Formula & Symmetry & Case & Theory & Result & expt. \\
\hline
Mg$_{2}$Cd$_{3}$STe$_{4}$(11$\bar{2}$0) & R3m, #160 & 8.9 Å thick film & rSCAN & E$_{vac}$ − E$_{VBM}$ 5.79 eV & - \\
Hf$_{3}$PtCu$_{2}$Zn$_{3}$ & P$\bar{6}$2m, #189 & - & HSE06 hybrid DFT & theoretical energy band gap 0.00 eV & - \\
GeAs$_{2}$ & Pbam, #55 & two-dimensional crystal, layer number N = 1 & r²SCAN+D3(BJ)-ATM & theoretical energy band gap 1.51 eV & bulk GeAs2 (Pbam): band gap = 1.06 eV \\
La$_{2}$Ni$_{2}$O$_{5}$ & C2/c, #15 & - & HSE06 hybrid DFT & theoretical largest energy gap near the Fermi level 2.296 eV; theoretical energy of the lowest unoccupied state relative to the highest occupied state 2.296 eV; largest atomic spin magnetic moment 1.702 μB & - \\